First-principles data

r2SCAN run on Sr7HoAl16Si16O64 (P-3) finished: formation energy = -3.23 eV/atom
PBEsol run on In2BiAs (#122) finished: formation energy = -0.06 eV/atom
r²SCAN+rVV10 run on Bi2InTe4 (#166) finished: formation energy = -0.28 eV/atom
r²SCAN+rVV10 run on Cs2CuNbSe4 (Fddd) finished: formation energy = -1.16 eV/atom
r2SCAN run on V6IrSi (#200) finished: formation energy = -0.52 eV/atom
HSE06+D3 run on ZnInGaTe4 (#82) finished: formation energy = -0.44 eV/atom
r2SCAN run on Sr2SnBi2 (Immm) finished: formation energy = -0.76 eV/atom
r2SCAN run on CaTaO2N (#26) finished: formation energy = -2.67 eV/atom
r2SCAN run on La4Ni3Ge (Pmm2) finished: formation energy = -0.43 eV/atom
r²SCAN+rVV10 run on Sr5Bi3 (#193) finished: formation energy = -1.10 eV/atom
r²SCAN+rVV10 run on ilmenite-type MgTiO3 finished: formation energy = -3.29 eV/atom; vs experiment: formation enthalpy = -375.8 kcal/mol, or -3.259 eV/atom (geikielite)
r²SCAN+U run on V5O9 (#1) finished: formation energy = -2.50 eV/atom; vs experiment: V5O9 (P-1): formation enthalpy = -3393 kJ/mol (powder, 298.15 K, combustion calorimetry)
r²SCAN+U run on Mg4Mo3O12 (#62) finished: formation energy = -2.42 eV/atom
HSE06+D3 run on TiW17Se36 (#187) finished: formation energy = -0.65 eV/atom
r2SCAN run on ErIrSn (#189) finished: formation energy = -0.93 eV/atom
r2SCAN run on Zn4B6O13 (#217) finished: formation energy = -2.31 eV/atom
r²SCAN+rVV10 run on Pr2Cu2Sn3 (#63) finished: formation energy = -0.61 eV/atom
r2SCAN run on LiPd5Cu2 (I4/mmm) finished: formation energy = -0.19 eV/atom
r²SCAN+rVV10 run on AgMgGaSe3 (#122) finished: formation energy = -0.82 eV/atom
r2SCAN run on CaYPd6 (#123) finished: formation energy = -0.70 eV/atom
r2SCAN run on Y2Cu2In (P4/mbm) finished: formation energy = -0.43 eV/atom
r2SCAN run on Pd15PtBi4 (P4/mmm) finished: formation energy = -0.19 eV/atom
r2SCAN run on Fe2IrGa (F-43m) finished: formation energy = -0.26 eV/atom
r2SCAN run on FeNiP (#189) finished: formation energy = -0.42 eV/atom